Computed values

With GFN1-xTB (tight binding), we obtain for Cu [Fm-3m] a volume of 14 Å^3/atom. As measured, Cu (Fm-3m) has a volume of 11.58 Å³/atom (diffraction). With DFT-PBEsol, we obtain for Heusler HfCo₂Ga a length of lattice vector a of 5.939 Å, a ρ of 11.61 g/cm³ and an average nearest-neighbor distance ⟨dNN⟩ of 2.572 Å. In experiments on it, a = 6.032 Å (L2_1). With DFT-PBEsol, we obtain for MgBe₄SSe₄ [R3m, #160] a volume of 18 Å^3/atom. With DFT-PBEsol, we obtain for CoGe4 [P3121] (on the lattice of RuGe4) a calculated E_gap of 0.0 eV.